Calculated properties

* Hg8S7Se [P3m1]: DFT-PBEsol (remark: doubtful) formation enthalpy -0.22 eV per atom
* Sc2InN3 [P-3m1], on the lattice of Sc2GaN3: DFT-PBE theoretical direct gap E_g,dir 2.109 eV
* NaAuTe [P4/nmm]: PET-OMAD-S (machine-learned potential) atomic volume 24.4 A^3/atom [lab value: NaAuTe (P63/mmc): volume 25.54 Å³/atom (diffraction)]
* CsCl-type TaMo, under +1.8% shear between [001] and [110]: DFT-PBEsol average nearest-neighbor distance 2.745 angstrom, d_min(Mo–first shell) 2.745 angstrom, maximum first-shell bond length around molybdenum 2.792 angstrom
* RuSiS4 [Cmmm]: DFT-PBEsol average DOS within approximately ±0.2 eV of the Fermi level 0.410 states/eV per atom
* InN: DFT-PBE (remark: doubtful) isotropic shear modulus μ (Hill approximation) 52.54 GPa, aggregate Young's modulus Y (VRH) 137.9 GPa, C11 199.2 GPa, C12 94.73 GPa, C13 76.33 GPa, C33 208.0 GPa [lab value: C12 104 GPa (wurtzite, 300 K); InN (P63mc): C11 225 GPa (film, grazing-incidence inelastic x-ray scattering), C13 108 GPa (film, grazing-incidence inelastic x-ray scattering), C33 265 GPa (film, grazing-incidence inelastic x-ray scattering)]
* IrInAs [F-43m]: DFT (r2SCAN) atomic volume 19.7 A^3/atom
* hexagonal-diamond Ge [P63/mmc], +0.5% axial strain in the [11-20] direction: PET-MAD-S 1.6 (machine-learned potential) (remark: without LO-TO splitting) highest phonon wavenumber at q = 0 (without LO–TO splitting) 290 1/cm [lab value: unstrained Ge (4-layer polytype, P63/mmc): highest zone-centre phonon 299 cm⁻¹ (powder, Raman)]
* ZnGe2SnTe5 [P3m1]: DFT-PBE average DOS within approximately ±0.2 eV of the Fermi level 0.518 states/eV per atom
* KLaHfTiO6 [F-43m], at 6 GPa: DFT-PBEsol theoretical direct gap E_g,dir 2.427 eV
* In4Ga4S3Se5 [P3m1], under +6.75% shear between [1-100] and [0001]: PBE+D3 (remark: doubtful: the cell's symmetry or starting geometry may have kept it from a lower structure) directionally averaged hole effective mass (harmonic mean) 0.374 m_e
* Pt2GaSb [Pmn21]: DFT-PBEsol lattice parameter along the a axis 3.824 angstrom, lattice constant b 6.007 angstrom, unit cell dimension c 6.158 angstrom, volumetric mass density 13.66 g/cc, average nearest-neighbor distance 2.582 angstrom, d_min(Sb–first shell) 2.660 angstrom